DFT results

Compound	Symmetry	Case	Method	Remark	Result	expt.
monoclinic Fe3PtB4	No. 6	-	BLYP	doubtful: it includes the strain energy of another functional's geometry	ΔHf -0.01 eV/atom	-
anatase hafnium oxide	-	-	SevenNet-0 (machine-learned potential)	without LO-TO splitting	highest-frequency Γ mode without LO–TO splitting 604 1/cm	HfO2 (P21/c): highest zone-centre phonon 773 cm⁻¹ (Raman scattering)
monoclinic Sc5InN6	No. 10	-	RPBE	-	calculated electronic band gap 0.61 eV	-
trigonal HfSSe	No. 156	biaxially strained by +0.5% in the (0001) plane	PBE+D3(BJ)	-	cell volume per atom 23.0 Å³/atom	-
trigonal TiAsCl	No. 156	biaxially strained by +3% in the (0001) plane	DFT (LDA)	-	cell volume per atom 20.4 Å³/atom	-
tetragonal La2CuVO6	No. 123	-	PET-OMat-S (machine-learned potential)	-	frequency of the lowest Γ-point optical mode (negative values denote imaginary frequencies) -89.53 1/cm	-
tetragonal KScHf2O6	No. 121	-	DFT-PBEsol	doubtful	me* 4.01 m_e	-
tetragonal YInN2	No. 129	+1.5% (001) biaxial strain, out-of-plane dimension fixed	DFT-PBE	-	E(ε) − E(0) 6.189 meV/atom; direction-averaged in-plane stress σip (positive for tension) 4.550 GPa	-
trigonal Li2HfN2	No. 164	-	DFT-PBE	doubtful	static dielectric constant 33.9	-
orthorhombic Mn5FeGe2	No. 38	-	PET-OMat-S (machine-learned potential)	-	cell volume per atom 12.2 Å³/atom	-
CuPt-ordered GaAlAs2	-	+2% (0001) biaxial strain, out-of-plane dimension fixed	HSE06@PBE	-	calculated electronic band gap 0.94 eV	-
Y2HfGeO7	Cm	at 10 GPa	r2SCAN+rVV10	-	me* 0.60 m_e	-
trigonal Sc2Ge2Te5	No. 164	biaxially strained by +3% in the (0001) plane	rev-vdW-DF2	-	hole conductivity effective mass (directional harmonic mean) 0.444 m_e; E(ε) − E(0) 12.27 meV/atom; direction-averaged in-plane stress σip (positive for tension) 2.242 GPa	-
Ag3PO4	C2/c	-	HSE06@PBE	-	calculated direct gap Eg,dir 2.231 eV	-
orthorhombic FeNiB2	No. 38	-1% axial strain in the [010] direction	AM05	-	net magnetization 0.18 μB/atom	-
trigonal Ga3Al3As5Sb	No. 156	biaxially strained by +1% in the (0001) plane	DFT-r2SCAN	-	cell volume per atom 24.2 Å³/atom	-
monoclinic Ni4Si3Ge	No. 6	biaxially strained by -2.25% in the (010) plane	DFT-r2SCAN	-	electronic density of states near the Fermi level (within about 0.2 eV) 0.243 states/eV per atom; E(ε) − E(0) 6.325 meV/atom; direction-averaged in-plane stress σip (positive for tension) -3.809 GPa	-
tetragonal Pb2HfNbO6	No. 107	-	DFT-PBEsol	-	density ρ 9.551 g/cc; average distance from each atom to its closest neighbor 2.142 Å; lattice parameter a 5.775 Å; cell parameter along the c axis 8.151 Å; average nearest-neighbor distance at the 6-coordinate Nb site 2.012 Å	-
orthorhombic TaNbAsP	No. 44	-1.5% axial strain in the [100] direction	DFT-PBEsol	-	E(ε) − E(0) 2.823 meV/atom; applied uniaxial stress (σ > 0 for tension) -3.666 GPa	-
monoclinic HfZrSe4	No. 11	-1% axial strain in the [100] direction	DFT-r2SCAN	-	me* 0.39 m_e	-
tetragonal MnNiCo2	No. 99	-	MEAM (force field)	-	cell volume per atom 11.3 Å³/atom	-
tetragonal PbC3	No. 115	-	DFT-PBE	-	frequency of the lowest Γ-point optical mode (negative values denote imaginary frequencies) -26.66 1/cm	-
BaSrAu10	P6/mmm	+1.6% uniaxial strain along [0001]	PBEsol+D3(BJ)	-	electronic density of states near the Fermi level (within about 0.4 eV) 0.350 states/eV per atom	-
orthorhombic Na2LiS3	No. 38	biaxially strained by -1% in the (001) plane	DFT-PBEsol	-	lattice parameter a 5.105 Å; b-axis length 12.61 Å; cell parameter along the c axis 7.384 Å; density ρ 2.084 g/cc; average distance from each atom to its closest neighbor 2.440 Å; shortest S–neighbor distance in the first coordination shell 2.134 Å	-